Simulation summary

Calculations on a neutral Ca vacancy (6-fold site) in Ca3BN3 [P4/mmm] (28-atom cell) with DFT-PBE (remark: doubtful: the moment doesn't fit the electron count, so bands are partly filled on this k-mesh) yield a total magnetic moment per cell of 0.667 μB and a highest spin moment of any atom of 0.102 μB.

With DFT-PBEsol, we obtain for rock-salt PbTe [Fm-3m] a volume of 33.3 Å³/atom. Measurements on it find a volume of 33.73 Å³/atom (diffraction).